Simulation summary

Crystal  Symmetry  Case  Functional  Remark  Result  experiment
Cr3CoAg3O8  C2/m  -  r2SCAN  -  magnetization M 0.13 μB per atom  -
orthorhombic TiSnSe4  Pmn2_1  -  rVV10  -  ρ_calc 5.295 g cm⁻³; mean nearest-neighbor separation 2.632 Å  -
trigonal Zr3Si5C8  P3m1  under uniaxial strain of -1% in the [0001] direction  PBE  -  lattice parameter a 3.267 Å; c-axis length 21.81 Å; ρ_calc 4.202 g cm⁻³; mean nearest-neighbor separation 1.946 Å; d_min(C–first shell) 1.852 Å; maximum distance from C to its first-shell neighbors 2.112 Å  -
tetragonal TlGaSeTe  P4_2/mcm  -  LDA  -  E_f -0.43 eV atom⁻¹  -
monoclinic Eu4PrB3O10  Cm  -  PBE+U  -  E_f -3.28 eV atom⁻¹  -
cubic Fe4Co3Ni  Im-3m  -  PBE  -  E_f -0.02 eV atom⁻¹  -
orthorhombic Pb3ZrTi2O9  Pmm2  (010) in-plane biaxial strain of -3%  PBEsol  -  calculated direct gap E_g,dir 2.245 eV  -
hexagonal CoFe  P-6m2  -  PBE  doubtful  average volume per atom 10.2 Å^3/atom  CoFe (Pm-3m): volume = 11.66 Å³/atom (diffraction)
MgSnN2  I-42d  -  MACE-MPA-0 (machine-learned potential)  without LO-TO splitting  highest Γ-point phonon frequency 599 1/cm  -
B6N5P  Cm  -  SevenNet-l3i5 (machine-learned potential)  -  E_f -0.84 eV atom⁻¹  -
monoclinic PtPdSi  Pm  -  AM05  -  density of states within about 0.2 eV of the Fermi energy 0.196 states/eV per atom  -
orthorhombic TiNb3Ru4  Cmmm  -  PET-OMat-S (machine-learned potential)  -  average volume per atom 15.7 Å^3/atom  -
NbOBrI  -  two-dimensional crystal  PBEsol  -  ionization potential (IP) 5.34 eV  -
hexagonal B2NP  P-6m2  at 4 GPa  PBE+D3(BJ)  -  conduction-band effective mass 0.09 m_0  -
trigonal CoPdPt  P3m1  -  MACE-MPA-0 (machine-learned potential)  -  G_VRH 79.63 GPa; Hill-averaged Young's modulus 211.8 GPa; elastic tensor component C11 336.4 GPa; elastic tensor component C12 159.6 GPa; elastic tensor component C13 131.8 GPa; elastic tensor component C33 347.9 GPa  -
trigonal PdPtNi  P3m1  -  EAM (force field)  -  K_0 213 GPa  -